DFT results

We ran hybrid DFT (HSE06) on perovskite cadmium metastannate and found that its calculated band gap is 2.53 eV. In experiments on it, the band gap is 3.0 eV (powder). We ran hybrid DFT (HSE06) on Fe7Co (space group Pmmm) and found that its calculated band gap is 0.00 eV. When K3Tl2Br5 (space group I4/mmm) is calculated with hybrid DFT (HSE06), the calculated band gap is 3.46 eV. We ran PBEsol+DMFT on tetragonal TaCo$_5$Zn$_4$ (space group No. 123) and found that its calculated band gap is 0.00 eV. We ran TASK on H-type La2Si2O7 (space group P-1) (+1.6% uniaxial strain along [010]) and found that its calculated band gap is 6.05 eV. We ran hybrid DFT (HSE06) on Sr3In2O6 (space group I4/mmm) and found that its calculated band gap is 2.25 eV. When Cu2TiSeTe2 (space group Cmc21) (-1.5% uniaxial strain along [010]) is calculated with DFT (LDA), the calculated band gap is 0.00 eV. When orthorhombic V$_3$GaC (space group No. 63) (at a pressure of 3 GPa) is calculated with DFT (r2SCAN), the calculated band gap is 0.00 eV.